Task: estimate the LDA result for In on the Sn site in Zr-Ir-Sn compound Zr6IrSn2 in P-62m, No. 189 (site fraction 1/6) (remark: doubtful: it includes the strain energy of another functional's geometry).
Answer: substitution energy E_sub 0.81 eV

Q: What does r2SCAN give for Ge on the Al site in langasite-type Ca3Al3Si2TaO14 (site fraction 1/9)?
A: The substitution energy E_sub is 5.98 eV.

Q: What does HSE06 give for SrHOBr in C2/m, No. 12?
A: The calculated energy band gap is 5.68 eV.

Q: What does HSE06 give for a (10-10)-oriented surface of BaRuV2O8 (barium ruthenium vanadium oxide) in P-3m1, No. 164 (4.8-Å-thick slab)?
A: The CBM depth below vacuum is 4.73 eV.

Q: What does PBEsol give for Ni substituting for Co in MnCo2Al in Fm-3m (12.5% Ni)?
A: The cell parameter a is 5.639 Å, the average bond length at the dopant site (8 nearest neighbors) is 2.456 Å and the relative change in mean atomic volume is 0.776 %.

Task: estimate the r2SCAN result for Fe on the Cu site in Ta-Co-Cu compound TaCo4Cu in F-43m, No. 216 (site fraction 1/4).
Answer: N(E) within ~0.4 eV of EF 0.955 states/eV per atom, spin polarization ratio near the Fermi energy -52.32 %, total magnetization of the cell 25.62 Bohr magnetons and maximum local spin moment 3.118 Bohr magnetons

Q: What does SOGGA give for Pb substituting for Ge in La10Ge3As3 in P-62m (1 in 6)?
A: The N(E) within ~0.4 eV of EF is 1.014 states/eV per atom.

Task: estimate the r2SCAN result for a (11-20)-oriented surface of SnGeSiO6 in P312, No. 149 (7.2-Å-thick slab) (remark: doubtful: the cells may differ in a second way, such as a distortion that only some of them made, so their differences needn't come from the stated change).
Answer: E_surf 1.63 J/m^2

Q: What does LAK give for a neutral Zn vacancy in MgBeZn2O4 in I-42m (40-atom cell, from the pure elements) (remark: doubtful: it includes the strain energy of another functional's geometry)?
A: The E_form is 6.05 eV.

Q: What does r2SCAN give for a (100)-cut slab of Fe-Pd-Ag compound Fe2Pd8Ag (film thickness ~13 Å, plane indexed on the ordered lattice, Mn replacing the outermost Fe atoms)?
A: The net spin moment is 0.89 μB/atom.

Task: estimate the r2SCAN result for the Rh-Ni compound Rh3Ni4 in I4/mmm, No. 139.
Answer: N(E) within ~0.2 eV of EF 1.010 states/eV per atom, spin polarization ratio near the Fermi energy -43.93 % and maximum local spin moment 0.938 Bohr magnetons

Q: What does PET-OMat-S (machine-learned potential) give for Ga7HgP4As4 in P1, No. 1 (dopants on mutually distant sites) (remark: doubtful: the cell, or its vacuum, may be too small for this result)?
A: The pair association energy (negative favors association) is -0.894 eV.

Q: What does HSE06 give for monoclinic AlNbO4 in C2/m?
A: The cell parameter a is 12.11 Å, the lattice constant b is 3.757 Å, the cell parameter along the c axis is 6.456 Å, the density is 4.364 g/cm^3, the average nearest-neighbor distance ⟨dNN⟩ is 1.854 Å and the β angle of the conventional unit cell is 107.7 °.
In experiments on it, a = 12.156, b = 3.735, c = 6.489 Å (X-ray powder diffraction, on the paper's own axes).

Q: What does HSE06 give for BeZn3S2Se2 in R3m?
A: The volume is 20.0 Å^3/atom.

Task: estimate the MACE-MPA-0 (machine-learned potential) result for Cd3HgMg2O6 (cadmium mercury magnesium oxide) in P1, No. 1.
Answer: isotropic aggregate VS 2.051 km/s and θD^el 276.7 K

Task: estimate the LDA result for TaSn2S2Se4 in C2/m, No. 12.
Answer: calculated energy band gap 0.00 eV

Q: What does PBEsol+DMFT give for W on the vanadium site in V-Au compound VAu3 in Pmmn, No. 59 (site fraction 1/8)?
A: The maximum PM-phase persistent d-shell moment is 2.751 Bohr magnetons and the maximum instantaneous local moment of a d shell is 3.088 Bohr magnetons.

Q: What does MS-PBEl give for a (110)-oriented surface of Au-Cu compound Au3Cu in Pmmm, No. 47 (8.1-Å-thick slab)?
A: The N(E) within ~0.2 eV of EF is 0.363 states/eV per atom.

Task: estimate the LAK result for CdAl4As4Se in R3m.
Answer: electron effective mass 0.36 mₑ

Task: estimate the r2SCAN+rVV10 result for a neutral vacant In site (12-fold site) in Ca-Ir-In compound CaIr2In7 in I4/mmm, No. 139 (relative to the pure elements, supercell of 30 atoms).
Answer: E_form 1.31 eV

Q: What does r2SCAN give for Cd on the Ag site (site 2 of 4) in Ag4HgGe2S7 in Cc, No. 9 (site fraction 1/8)?
A: The cell parameter a is 17.96 Å, the lattice constant b is 6.839 Å, the cell parameter along the c axis is 10.54 Å, the average bond length at the dopant site (4 nearest neighbors) is 2.557 Å and the relative change in mean atomic volume is 1.792 %.

Q: What does vdW-DF2 give for a (100)-oriented surface of D022 TaNi3 (7.2-Å-thick slab)?
A: The work function φ is 4.94 eV.

Task: estimate the MACE-MPA-0 (machine-learned potential) result for a neutral Sc vacancy in ScHfAg4 in P4/mmm (24-atom cell, from the pure elements).
Answer: E_form 2.16 eV

Q: What does PBEsol give for Cd on the Bi site (next to 1 Bi and 3 Pd) in Pt-Pd-Bi compound PtPd3Bi8 in R-3, No. 148 (site fraction 1/16)?
A: The substitution energy E_sub is 0.54 eV.

Q: What does r2SCAN+D4 give for BaAgI3 (barium silver iodide) in C2/m, No. 12?
A: The harmonic average of the effective mass of holes over crystal directions is 0.683 mₑ.

Q: What does r2SCAN give for MgZr3C2 (magnesium zirconium carbide) in P63/mmc, No. 194?
A: The N(E) within ~0.4 eV of EF is 0.516 states/eV per atom.

Task: estimate the PBEsol result for CdGa2SnO6 (cadmium gallium tin oxide) in C2/c, No. 15.
Answer: volume 13.8 Å^3/atom

Q: What does r2SCAN+D3(BJ) give for a neutral H interstitial in In3Al2NP4 in Cm (30-atom cell)?
A: The calculated widest gap in the density of states around EF is 0.463 eV and the calculated highest occupied to lowest unoccupied eigenvalue gap is 0.045 eV.

Q: What does r2SCAN give for a (100)-oriented surface of Sr2Sc2Bi2S (strontium scandium bismuth sulfide) in I4/mmm, No. 139 (4.9-Å-thick slab)?
A: The E_surf is 0.63 J/m^2.

Task: estimate the r2SCAN result for a neutral vacant Pd site (next to 1 Al, 2 In and 9 Pd) in Pd-In-Al compound Pd8InAl2 in P-1, No. 2 (supercell of 33 atoms).
Answer: N(E) within ~0.4 eV of EF 0.381 states/eV per atom

Q: What does r2SCAN give for Al on the Ni site in Ti2NiB2 (titanium nickel boride) in P4/mbm, No. 127 (site fraction 1/8)?
A: The N(E) within ~0.4 eV of EF is 0.534 states/eV per atom.

Q: What does PBEsol give for F on the O site (5-fold site) in La2Cu2O5 (lanthanum copper oxide) in Cm, No. 8 (site fraction 1/20)?
A: The substitution energy E_sub is -1.50 eV.